Calculated properties

With DFT (LDA), we obtain for K₂ClBr (space group #166) an average volume per atom of 30.2 Å3/atom.
Calculations on In₄GaSb₅ (space group #44) with PBEsol+D3(BJ) yield an average volume per atom of 32.8 Å3/atom.
With DFT-PBEsol, we obtain for LiInTaNbN4 (space group F222) an average volume per atom of 10.5 Å3/atom.
With PET-OMat-S (machine-learned potential), we obtain for Ag₂NiSn (space group #129) an average volume per atom of 17.1 Å3/atom.
Calculations on InBAl2N4 (space group Pm) with DFT-PBEsol yield an average volume per atom of 10.4 Å3/atom.
With MACE-MPA-0 (machine-learned potential), we obtain for Co₄HfZrSi₄ (space group #65) an average volume per atom of 13.5 Å3/atom.
With DFT-r2SCAN, we obtain for B-tantalum pentoxide an average volume per atom of 12.0 Å3/atom. In experiments on Ta2O5 (Pmmm), the volume is 12.73 Å³/atom (diffraction).
With DFT-PBEsol, we obtain for Ga5P2As3 (space group Imm2) an average volume per atom of 21.6 Å3/atom.
Calculations on rhombohedral perovskite potassium niobate with RPBE yield an average volume per atom of 13.9 Å3/atom. In experiments on KNbO3 (P4mm), the volume is 12.98 Å³/atom (diffraction).
With MACE-MPA-0 (machine-learned potential), we obtain for SrPbZrTiO₆ (space group #25) an average volume per atom of 14.0 Å3/atom.
Calculations on Ru₄Cu₃Ag (space group #166) with PET-OMAD-S (machine-learned potential) yield an average volume per atom of 13.2 Å3/atom.
With bond-order (force field), we obtain for wurtzite zinc telluride (space group #186) an average volume per atom of 27.4 Å3/atom. Experiment gives it a volume of 27.59 Å³/atom (diffraction).